## rock salt TiN (Fm-3m)
PBEsol results
electronic density of states near the Fermi level (within about 0.2 eV): 0.403 states/eV per atom
average Fermi velocity: 7.316 10⁵ m/s

## CuNbO3 (R-3c), Mo substituting for Nb, 1 in 8
PBEsol results
energy of substitution: 2.69 eV

## ordered Cd0.75Hg0.25Se (R3m)
PBEsol+D3(BJ) results
computed energy of the lowest unoccupied state relative to the highest occupied state: 0.000 eV

## half-Heusler TiNiSi
PBEsol results
volume per atom: 14.0 Å^3/atom
experimental value: TiNiSi (Pnma): volume = 13.19 Å³/atom (diffraction)

## InTe (Fm-3m), (001) surface, 15.7 Å film
PBE results
avg. NN distance rNN: 3.105 angstrom
extent of the slab's atomic coordinates along the surface normal: 13.23 angstrom
shortest interatomic distance: 3.041 angstrom

## TiSi, (100) film, thickness ≈ 7 Å, Hf substituted for the outermost Ti
PW91 results
electronic density of states near the Fermi level (within about 0.2 eV): 0.573 states/eV per atom

## rhombohedral Bi, antimony substitutional, 3.12% Sb-doped
r2SCAN results
electronic density of states near the Fermi level (within about 0.4 eV): 0.170 states/eV per atom

## TlI (Fm-3m), (110) surface, 7.6 Å film
PBE results
E_vac − E_VBM: 5.20 eV
experimental value: TlI (Cmcm): ionisation energy = 5.6 eV (p-type)